According to PBEsol+D3(BJ), InAl2N3 (#119) (remark: without LO-TO splitting) has an ω_max(Γ) of 718 cm-1.

According to SevenNet-l3i5 (machine-learned potential), kappa-Fe3AlC (Pm-3m) (remark: without LO-TO splitting) has an ω_max(Γ) of 799 cm-1.

According to PBE, c-boron monophosphide ((001) in-plane biaxial strain of +2.25%, no out-of-plane cell relaxation) (remark: without LO-TO splitting) has an ω_max(Γ) of 767 cm-1. When unstrained BP (zinc blende, F-43m) is measured, the highest zone-centre phonon is 794 cm⁻¹ (300 K, Raman scattering).

According to RPBE, double perovskite Ba2ScNbO6 (Fm-3m) (remark: without LO-TO splitting) has an ω_max(Γ) of 740 cm-1.

At the Stillinger-Weber (force field) level, CdZnSe2 (R3m) (-1% biaxial strain in the (0001) plane) (remark: without LO-TO splitting) shows an ω_max(Γ) of 322 cm-1.

According to PBE, antifluorite disodium selenide (uniaxial strain ε = +2% along [001]) (remark: without LO-TO splitting) has an ω_max(Γ) of 179 cm-1.

At the PBE level, Zn3S2Te (#119) (-4.5% (001) biaxial strain) (remark: without LO-TO splitting) shows an ω_max(Γ) of 314 cm-1.

At the PET-OMAD-S (machine-learned potential) level, ReSeO6 (#191) (remark: without LO-TO splitting) shows an ω_max(Γ) of 990 cm-1.

At the PET-MAD-S 1.6 (machine-learned potential) level, zinc-blende indium(III) antimonide (uniaxial strain ε = +0.5% along [111]) (remark: without LO-TO splitting) shows an ω_max(Γ) of 175 cm-1. Experimentally, unstrained InSb (zincblende, F-43m) has a highest zone-centre phonon of 179.6 cm⁻¹ (300 K, polarized micro-Raman).

At the PET-MAD-S 1.6 (machine-learned potential) level, Ti4AlN3 MAX phase (remark: without LO-TO splitting) shows an ω_max(Γ) of 594 cm-1. Measurements on it find a highest zone-centre phonon of 596 cm⁻¹ (highest Raman-active mode, E1g, Raman spectroscopy).

According to r2SCAN, SnWO5 (#107) (remark: without LO-TO splitting) has an ω_max(Γ) of 1040 cm-1.

At the SevenNet-0 (machine-learned potential) level, TaNb5As2P4 (#44) (remark: without LO-TO splitting) shows an ω_max(Γ) of 330 cm-1.

According to PBEsol, Si5CGe4 (#44) (+1% (001) biaxial strain) (remark: without LO-TO splitting) has an ω_max(Γ) of 720 cm-1.

According to optB88-vdW, rutile stannic oxide (#136) (uniaxial strain ε = +0.8% along [001]) (remark: without LO-TO splitting) has an ω_max(Γ) of 701 cm-1. As measured, unstrained SnO2 (rutile, P42/mnm) has a highest zone-centre phonon of 782 cm⁻¹ (single crystal, B2g).

At the PBEsol level, scheelite-type sodium rhenate(VII) (+2.4% (001) biaxial strain) (remark: without LO-TO splitting) shows an ω_max(Γ) of 961 cm-1.

According to MACE-MPA-0 (machine-learned potential), ZrSnH4 (#166) (remark: without LO-TO splitting) has an ω_max(Γ) of 1334 cm-1.

According to PET-OMat-S (machine-learned potential), HfTiO4 (hafnium titanate) (#12) (remark: without LO-TO splitting) has an ω_max(Γ) of 769 cm-1.

According to r2SCAN, Ti2Ga (#194) (remark: without LO-TO splitting) has an ω_max(Γ) of 305 cm-1.

At the PBEsol level, Al2NP (#8) (remark: without LO-TO splitting) shows an ω_max(Γ) of 637 cm-1.

According to EAM (force field), Co2NiCu (#44) (remark: without LO-TO splitting) has an ω_max(Γ) of 309 cm-1.

At the r2SCAN level, trigonal Se (P3221) (remark: without LO-TO splitting) shows an ω_max(Γ) of 245 cm-1. As measured, it has a highest zone-centre phonon of 233 cm⁻¹ (trigonal, vibrational spectroscopy).

According to PET-OMAD-S+D3(BJ) (machine-learned potential), In3GaTe4 (#156) (remark: without LO-TO splitting) has an ω_max(Γ) of 244 cm-1.

At the Stillinger-Weber (force field) level, Hg2Cd2SeSTe2 (#25) (remark: without LO-TO splitting) shows an ω_max(Γ) of 341 cm-1.

At the MACE-MPA-0 (machine-learned potential) level, ReO3-type tungstic oxide (ε = -3% along [110], all other strain components zero) (remark: without LO-TO splitting) shows an ω_max(Γ) of 665 cm-1.